DD-r2SCANH predicts that PbMg4SiO8 (space group P3m1, #156) has a theoretical electronic band gap of 5.1 eV.
PBEsol gives Mo3Sb (space group Pm-3n, #223) ((001) biaxial strain, ε_∥ = +3%, ε_⊥ = 0) a theoretical electronic band gap of 0.0 eV.
HSEsol predicts that BiInAu3 (space group P3m1, #156) has a theoretical electronic band gap of 0.0 eV.
HSE06 gives MoGd2O6 (space group I-42m, #121) (at 8 GPa) a theoretical electronic band gap of 4.6 eV. Measurements on MoGd2O6 (C2/c) at ambient pressure find a band gap of 3.28 eV (powder, absorption edge from reflection spectrum).
r2SCAN gives C8H6N2O2Te4 (space group P-1, #2) (at 8 GPa) a theoretical electronic band gap of 0.0 eV.
r2SCAN+D3(BJ) predicts that ordered Cd0.5Zn0.5Se0.75Te0.25 (space group C2, #5) (+1% (001) biaxial strain) has a theoretical electronic band gap of 1.2 eV.
HSE06 predicts that BaP2O6 (space group C2/c) (on the lattice of BaAs2O6) has a theoretical electronic band gap of 6.3 eV.
r2SCAN predicts that RhLa2CaO6 (space group R-3, #148) ((0001) biaxial strain, ε_∥ = -2.25%, ε_⊥ = 0) has a theoretical electronic band gap of 0.0 eV.